Simulation summary

When As2 Cu1 Ga3 Se2 (No. 115) is calculated with HSE06+D3, the total magnetic moment per atom is 0.00 μB/atom.
We ran r2SCAN on kyawthuite (bismuth antimonate) and found that its volume per atom is 14.2 Å³/atom. In the lab, it shows a volume of 12.86 Å³/atom (293 K, diffraction).
We ran r2SCAN on a (041) slab of Tm<sub>2</sub>Ni<sub>2</sub>In intermetallic (No. 65) (nonmagnetic calculation) and found that its surface energy γ is 1.34 J m-2.
We ran r2SCAN on a (-113) slab of Fe<sub>2</sub>Co<sub>13</sub> intermetallic (No. 2) and found that its adsorption energy E<sub>ads</sub> of O at the r2SCAN level is -0.824 eV.
When tantalum niobium carbide (Ta<sub>2</sub>NbC<sub>2</sub>) (No. 15) is calculated with r2SCAN, the ΔH<sub>f</sub> is -0.65 eV per atom.
We ran r2SCAN on yttrium vanadium oxide (Y<sub>6</sub>VO<sub>12</sub>) (No. 148) and found that its total magnetic moment per atom is 0.05 μB/atom.
When a (110) slab of radium tin sulfide (Ra<sub>3</sub>Sn<sub>2</sub>S<sub>7</sub>) (No. 14) is calculated with r²SCAN+rVV10, the surface energy γ is 0.53 J m-2.
When orthorhombic lanthanum scandium oxide (No. 62) is calculated with r²SCAN+U ΔSCF, scaled to measurement, the est. first 4f-to-5d transition energy of Ce(III) in absorption is 3.90 eV.
When Sc2Ni3Ge4 (Cmce) is calculated with r2SCAN, the mass per unit volume is 7.00 g/cm^3, the energy above the convex hull of competing phases is 40 meV atom⁻¹, the cohesion energy is 4.76 eV per atom and the DOS at the Fermi level is 0.52 per eV per atom.
We ran r2SCAN on B1 Ca48 Ge7 O64 (No. 225) and found that its mass per unit volume is 3.48 g/cm^3, its energy above the convex hull of competing phases is 129 meV atom⁻¹, its cohesion energy is 5.53 eV per atom and its DOS at the Fermi level is 0.13 per eV per atom.
We ran r2SCAN on Nb1 O4 Si1 (No. 62) and found that its ΔH<sub>f</sub> is -2.83 eV per atom.
We ran r2SCAN on a (010) slab of yttrium iridium germanide (Y<sub>2</sub>Ir<sub>2</sub>Ge) (No. 15) and found that its vacuum work function is 3.55 eV.
When CsCl-type YIr is calculated with revTPSS, the ΔH<sub>f</sub> is -0.69 eV per atom. Experimentally, it has a formation enthalpy of -132 kJ/mol (powder, direct synthesis calorimetry at 1473 K).
When lithium thallium oxide (LiTl<sub>3</sub>O<sub>2</sub>) (No. 12) is calculated with vdW-DF-cx, the ΔH<sub>f</sub> is -0.82 eV per atom.
We ran r²SCAN+U on O'3-sodium nickelate (No. 12) and found that its surface oxygen vacancy formation energy is 2.56 eV.
When a (0001) slab of calcium palladium germanide (Ca<sub>2</sub>Pd<sub>3</sub>Ge) (No. 166) is calculated with r2SCAN, the surface energy γ is 1.01 J m-2.